First-principles data

DFT-LDA run on CsH₂As [Amm2] finished: mean electronic relative permittivity = 4.235, long-wavelength refractive index (mean over directions) = 2.058
GGA-PBEsol run on Pd₃PtSr₂ [R3̄m], +1.6% biaxial (101̄0) strain at constant perpendicular cell length finished: density of states within about 0.2 eV of the Fermi level = 0.563 states/eV per atom, energy relative to the unstrained cell = 7.314 meV/atom, mean in-plane stress, positive in tension = 3.572 GPa
GGA-PBEsol run on RhRuBa₂Ge₂ [P4̄m2] finished: density of states within about 0.2 eV of the Fermi level = 0.593 states/eV per atom
PET-OMat-S (machine-learned potential) run on In₂Sc₃Y₂N₇ [R3m] finished: energy of formation = -1.24 eV per atom
r²SCAN run on BaHgIn3 [I-4m2] finished: elastic constant C33 = 64.05 GPa, elastic constant C44 = 10.19 GPa, Poisson's ratio (Hill average) = 0.357, longitudinal speed of sound in a polycrystal = 2.720 km/s, transverse speed of sound in a polycrystal = 1.281 km/s, elastic Debye temperature = 138.6 K
revPBE0 run on K4PdPtS4 [Cm] finished: shear modulus (Hill average) = 14.12 GPa, Young's modulus (Hill average) = 37.17 GPa, highest zone-centre vibration of the computed cell = 348.9 cm⁻¹, energy of mixing from K2PtS2 and K2PdS2 in the Cmc21 structure = 0.049 meV/atom, Poisson's ratio (Hill average) = 0.316, longitudinal speed of sound in a polycrystal = 3.734 km/s
GGA-PBEsol run on CuPt [Pmmn], lattice fixed to that of PtPd finished: density of states within about 0.2 eV of the Fermi level = 0.963 states/eV per atom, mean Fermi velocity = 3.292 10⁵ m/s
N12 run on MoSbBi [I4/mmm], under biaxial strain of +1% in the (001) plane finished: density of states within about 0.2 eV of the Fermi level = 0.582 states/eV per atom
SevenNet-l3i5 (machine-learned potential) run on MnCuGa [P63/mmc], +2.4% biaxial strain in the (11-20) plane finished: volume = 14.2 Å³ per atom
N12-SX run on AlScBi₂O₆ [R3], under biaxial strain of +1.5% in the (0001) plane finished: calculated smallest direct gap = 4.374 eV
r2SCAN+D3(BJ) run on TiSn₄S₄Se₆ [P3m1], under biaxial strain of +1.5% in the (0001) plane finished: strain normal to the (0001) plane = -1.151 %
LDA (VWN) run on TaScB₄ [P6/mmm] finished: density of states within about 0.2 eV of the Fermi level = 0.152 states/eV per atom
HSE run on NiTl₂Br₅ [I4mm] finished: volume = 33.9 Å³ per atom
r2SCAN+D3(BJ) run on PbNa₂Br₄ [Cmmm] finished: calculated band gap = 3.62 eV
r²SCAN run on Ca₃N₂ [P6₃/mmc] finished: density = 2.576 g/cm³, mean distance to the nearest neighbour = 2.380 Å, lattice constant a = 3.996 Å, lattice constant c = 13.82 Å, mean distance from the Ca site to its first shell of neighbours = 2.451 Å [measured: Ca3N2 (γ): density = 2.63 g/cm³ (X-ray)]
r²SCAN run on Al₄BN₅ [R3m] finished: calculated band gap = 3.57 eV
mTASK run on PbGaAlO4 [P4/nbm] finished: mean electron mass = 0.43 electron masses
rev-vdW-DF2 run on cubic NbC, shear strain of +5.4% between the [110] and [001] directions finished: density of states within about 0.2 eV of the Fermi level = 0.374 states/eV per atom, mean Fermi velocity = 7.827 10⁵ m/s, energy relative to the unstrained cell = 16.83 meV/atom, shear stress = 8.946 GPa
GGA-PBEsol run on Ga₂LaSi₂ [P3̄m1] finished: resistivity at 300 K = 35.0 μΩ cm
HSE run on Hf₂GeSb₃ [P4̄m2] finished: calculated band gap = 0.00 eV
r²SCAN run on orthorhombic BaSi₂ [Pnma], [010] axis strained by -3%, remaining dimensions unchanged finished: energy relative to the unstrained cell = 5.798 meV/atom, uniaxial stress, positive in tension = -2.146 GPa
r²SCAN run on Ni₅Ir [Cmmm], under biaxial strain of -0.75% in the (010) plane finished: volume = 11.2 Å³ per atom
GLLB-SC run on ZnSrBaF₆ [Imm2] (remark: doubtful) finished: hole mass (harmonic mean over directions) = 3.475 m_e
r²SCAN run on Cs3As [Fm-3m] finished: volume = 43.5 Å³ per atom [measured: Cs3As (P63cm): volume = 46.77 Å³/atom (293 K, diffraction)]
DFT-LDA run on MgHgZnCdTe4 [Cm] finished: energy of formation = -0.34 eV per atom
DFT-LDA run on Ga₂CuAgS₂Te₂ [C2], lattice fixed to that of AgCuIn₂S₂Te₂ finished: calculated band gap = 0.00 eV
DFT-LDA run on CsO4I [F-43m] finished: lowest optical phonon at the zone centre (negative if imaginary) = -82.24 cm⁻¹
GGA-PBEsol run on ThNa₂As₂ [P3̄m1], under biaxial strain of +2.4% in the (112̄0) plane (remark: without LO-TO splitting) finished: top optical phonon = 189 cm⁻¹
GGA-PBEsol run on PdRb₂S₂ [Immm], +0.5% uniaxial deformation along [100] finished: static permittivity = 9.4
GGA-PBEsol run on AlGaIn₃P₅ [R3m] finished: elastic constant C13 = 40.72 GPa, elastic constant C33 = 142.1 GPa, elastic constant C44 = 32.71 GPa, Poisson's ratio (Hill average) = 0.282, Vickers hardness (empirical estimate) = 5.613 GPa, longitudinal speed of sound in a polycrystal = 5.367 km/s
SevenNet-0+D3(BJ) (machine-learned potential) run on CaMgIn4O8 [Pm] (remark: doubtful: it relaxed to a cell whose proportions differ from the given one's by over 8%) finished: elastic Debye temperature = 356.5 K
r²SCAN run on Al₂InPAs₂ [Cm] finished: mean electron mass = 0.33 electron masses